Calculated properties

Within LDA (VWN), a sheet of NiBi2S2Te2 is found to have a net magnetization of 0.2 μ_B/atom.

Within HSE03, aluminum sulfide (Al2S3) in R3, rhombohedral is found to have a theoretical direct gap E_g,dir of 2.925 eV. Experimentally, Al2S3 (P61) has a band gap of 4.1 eV.

Hf3Mn intermetallic in P4/mmm, tetragonal was studied in PET-OMat-S (machine-learned potential) (remark: without LO-TO splitting), where its ω_max(Γ) equals 173 cm^-1.

ordered In0.5Al1.5O3 in Cm, monoclinic ((001) plane strained biaxially by -0.5%) was studied in PBE+D3(BJ), where its E_strain equals 0.437 meV/atom and its average in-plane stress (tensile positive) equals -1.339 GPa.

Within r²SCAN+D3(BJ), Bi1 Sb3 Se1 Te5 in Cm, monoclinic ((001) plane strained biaxially by -2%) is found to have a volume of 32 Å³ per atom.

CoAgGe2 in Pmn21 was studied in DFT-PBEsol, where its volume equals 15 Å³ per atom.

Within DFT-PBEsol, wurtzite Si0.5Ge0.5 in P63mc, hexagonal ((10-10) plane strained biaxially by +1.6%) (remark: doubtful: the gap is so narrow that the bands may be crossed or inverted) is found to have a theoretical direct gap E_g,dir of 0.322 eV.

GaAl3As4 in P-4m2 was studied in DFT (LDA), where its volume equals 22 Å³ per atom.

Within PBE+SOC, C1 Ge2 Sn3 in Imm2, orthorhombic (remark: doubtful: it includes the strain energy of another functional's geometry) is found to have a formation energy from the elements of 0.4 eV/atom.

Within DFT-PBEsol, rhombohedral Sb (biaxially strained by +2% in the (0001) plane, cell otherwise fixed) (remark: doubtful) is found to have a density of electronic states g(E) within roughly 0.2 eV on either side of the Fermi level of 0.069 states/eV per atom.

Within RPBE, vacancy-ordered double perovskite K2SnBr6 in Fm-3m, cubic ((110) plane strained biaxially by -1%) is found to have a volume of 36 Å³ per atom.

K2 S6 Sb2 Zr1 in P-3, trigonal was studied in DFT-PBEsol, where its ρ equals 3.450 g/cm3, its mean distance to the closest neighbouring atom equals 2.679 Å, its cell length a equals 6.771 Å, its unit-cell edge length c equals 7.338 Å and its mean Zr-site bond distance (CN = 6) equals 2.569 Å.

CoNi2Pd intermetallic in Cmmm, orthorhombic was studied in MACE-MPA-0 (machine-learned potential), where its arithmetic mean of the Voigt and Reuss shear moduli equals 91.17 GPa, its modulus of elasticity (Hill average) equals 236.5 GPa, its VRH Poisson's ratio equals 0.297, its longitudinal sound velocity v_l (polycrystalline) equals 5.736 km/s, its v_t (polycrystal) equals 3.083 km/s and its elastic-constant Debye temperature T_D equals 444.7 K.

Within SCAN, LiH2OCl in Cmcm (remark: doubtful: it includes the strain energy of another functional's geometry) is found to have a formation energy from the elements of -1.5 eV/atom. In the lab, it shows a formation enthalpy of -712.5 kJ/mol (powder, 298.15 K, National Bureau of Standards evaluation of thermochemical measurements).

barium niobium titanium oxide (Ba2NbTiO6) in P4/mmm, tetragonal ((110) plane strained biaxially by -2%) was studied in PET-OMAD-S (machine-learned potential), where its E_strain equals 11.67 meV/atom and its average in-plane stress (tensile positive) equals -7.385 GPa.

Within DFT-PBEsol, CuPt-ordered In0.5Ga0.5As in R3m, rhombohedral is found to have a single-crystal elastic constant C44 of 28.97 GPa.

Within DFT-PBE, sodium mercury antimonide (NaHgSb) in P63/mmc, hexagonal is found to have a ρ of 6.282 g/cm3, a mean distance to the closest neighbouring atom of 3.060 Å, a cell length a of 4.844 Å, a unit-cell edge length c of 8.985 Å and a mean Na-site bond distance (CN = 12) of 3.587 Å.

Within DFT-PBEsol, scandium vanadium arsenide (ScVAs2) in R-3m, rhombohedral ((0001) plane strained biaxially by +1.6%) is found to have a net magnetization of 0.4 μ_B/atom.

Within DFT-r2SCAN, titanium silicide (TiSi2) in Fm-3m, cubic (remark: doubtful) is found to have a largest on-site spin moment of 0.592 Bohr magnetons.

Within DFT-PBEsol, zirconium tin nitride (ZrSn2N4) in Pm, monoclinic is found to have a CBM effective mass of 0.24 m_0.

Within DFT-PBEsol, indium silver oxide (InAgO) in Cmme, orthorhombic (remark: doubtful: the average over energy may be far from the value at the Fermi level itself, and can even change the other way) is found to have a density of electronic states g(E) within roughly 0.4 eV on either side of the Fermi level of 0.136 states/eV per atom.

Within vdW-DF-cx, ordered PbHf0.5Zr0.5O3 in R3m, rhombohedral ((11-20) plane strained biaxially by +1.2%) (remark: doubtful) is found to have a hole conductivity effective mass (directional harmonic mean) of 1.019 m_0.

Within DFT (LDA), Ti in R-3m, rhombohedral is found to have a density of electronic states g(E) within roughly 0.4 eV on either side of the Fermi level of 1.449 states/eV per atom.

Within SevenNet-0 (machine-learned potential), IrCo2Si6 in P-3m1 (remark: without LO-TO splitting) is found to have an ω_max(Γ) of 389 cm^-1.